DFT results

## Au3Cu5Sn8 in Pm
r2SCAN+SOC results
DOS near EF (about ±0.4 eV): 0.307 states/eV per atom

## HfWO5 in I4mm
PBEsol results
conduction-band effective mass: 0.41 m_0

## VSn2NbSe8 in P2/m, on the lattice of VSn2NbS8
LDA results
DOS near EF (about ±0.4 eV): 0.411 states/eV per atom
spin polarisation of the electronic states near the Fermi level: 17.64 %
largest on-site spin moment: 0.993 Bohr magnetons

## Zn5C2Te in P-62m
MACE-MPA-0+D3(BJ) (machine-learned potential) results
GH: 20.10 GPa
modulus of elasticity (Hill average): 54.33 GPa
C11: 81.14 GPa
C12: 46.39 GPa
C13: 25.51 GPa
C33: 220.9 GPa

## PbS, two-dimensional crystal
PET-OMat-S (machine-learned potential) results
in-plane ⟨Y2D⟩: 48.58 N/m

## WCrSe6 in P4/mmm
PBEsol results
calculated electronic band gap: 0.0 eV

## Si in Ia-3, biaxial ε∥ = +3%, (001) plane
PBE results
volume per atom: 19 Å^3/atom
lab value: unstrained Si (Ia-3): volume 18.26 Å³/atom (diffraction)

## ordered Cd0.5Zn0.5Se in Cm, -2.4% biaxial strain in (001), no Poisson relaxation
PBEsol results
calculated minimum vertical band gap: 0.866 eV
lab value: unstrained Cd0.5Zn0.5Se (alloy, F-43m): band gap 2.1 eV (experimental value quoted from Adachi's 2009 compilation)

## Cr3Si-type Nb3Al, -3% biaxial strain in (001), no Poisson relaxation
RPBE results
DOS near EF (about ±0.2 eV): 1.196 states/eV per atom

## BaSr2V6O18 in C222
PBE+U results
largest on-site spin moment: 0.000 Bohr magnetons

## Ti3Co2Ni2Si5 in Pmm2, biaxial ε∥ = +2%, (001) plane
PBE results
longest Ti–neighbour distance in the first coordination sphere: 2.987 angstrom
out-of-plane strain ε⊥ for the (001) orientation: -1.854 %

## HfPtSi in F-43m
PBE results
static εr: 19

## Pb3NP in Pm-3m
MACE-MPA-0 (machine-learned potential) results
remark: doubtful: the cell is unstable against strain in DFT
B0: 47 GPa

## Ca2Pb3Si3 in P-4m2
PBEsol results
calculated electronic band gap: 0.0 eV

## GaAlB2N4 in Amm2
LDA results
calculated minimum vertical band gap: 3.165 eV

## V2Se5 in Cmmm
PBE results
remark: doubtful: it includes the strain energy of another functional's geometry
E_form: -0.3 eV/atom

## Ag in P6/mmm
PBE results
DOS near EF (about ±0.2 eV): 0.268 states/eV per atom
average vF: 13.12 10⁵ m/s

## RuCo2IrSi8 in Pmmm
r2SCAN+rVV10 results
DOS near EF (about ±0.4 eV): 0.322 states/eV per atom

## GaAl2Sb3 in I-4m2, +1% axial strain along [001] at fixed cross-section
PBEsol results
remark: without LO-TO splitting
top zone-centre optical mode: 331 cm^-1

## ZrGeO4 in P-421m
r2SCAN results
remark: doubtful: it includes the strain energy of another functional's geometry
E_form: -2.7 eV/atom

## GeSiN2O in P21, biaxial ε∥ = +0.75%, (010) plane
HSE06@PBE results
calculated electronic band gap: 5.3 eV

## γ′-Fe4C, nonmagnetic calculation
PBE results
DOS near EF (about ±0.4 eV): 2.058 states/eV per atom
energy difference E − E(FM start): 302.5 meV per Fe atom

## GaInBN3 in P3m1
PBEsol0 results
calculated electronic band gap: 2.7 eV

## RuCoNiSi6 in P3m1, biaxial ε∥ = -0.75%, (0001) plane
optB88-vdW results
DOS near EF (about ±0.2 eV): 0.386 states/eV per atom